We ran hybrid DFT (HSE06) on AlZrO2N (P63/mmc) and found that its V/N is 13.8 A^3/atom.

We ran DFT (r2SCAN) on WGaSi (P4/nmm) and found that its V/N is 14.3 A^3/atom.

We ran DFT-PBEsol on KNb3O6F3 (C2) and found that its V/N is 14.5 A^3/atom.

We ran r2SCANh on PbTi3O7 (I-4m2) and found that its V/N is 11.5 A^3/atom.

We ran DFT (r2SCAN) on AlTi3Nb2N3 (P4/mmm) and found that its V/N is 12.3 A^3/atom.

When FeCoP2 (P21/c) is calculated with DFT (r2SCAN), the V/N is 11.2 A^3/atom.

When Rb2BrCl5 (Pmn21) is calculated with r2SCAN+rVV10, the V/N is 29.6 A^3/atom.

We ran hybrid DFT (HSE06) on Cu4Si5S8 (I-4) and found that its V/N is 26.5 A^3/atom.

When LiCaAlF6 (P-31c) is calculated with DFT (r2SCAN), the V/N is 11.6 A^3/atom. As measured, it has a volume of 11.63 Å³/atom (diffraction).

We ran DFT (r2SCAN) on CaMgZn2O4 (Pmn21) and found that its V/N is 13.0 A^3/atom.

When TlBi3Te2I6 (P-1) is calculated with r2SCAN+rVV10, the V/N is 41.1 A^3/atom.

We ran r2SCAN+rVV10 on AlTe (P-3m1) and found that its V/N is 31.5 A^3/atom.

We ran DFT (r2SCAN) on VOs3B8 (P63/mmc) and found that its V/N is 8.8 A^3/atom.

When Na6MnO4 (P63mc) is calculated with DFT (r2SCAN), the V/N is 13.4 A^3/atom.

We ran DFT (r2SCAN) on Li3C12Te (P-3m1) and found that its V/N is 12.0 A^3/atom.

When Sb2TeS2 (Pnma) is calculated with r2SCAN+D4, the V/N is 29.7 A^3/atom.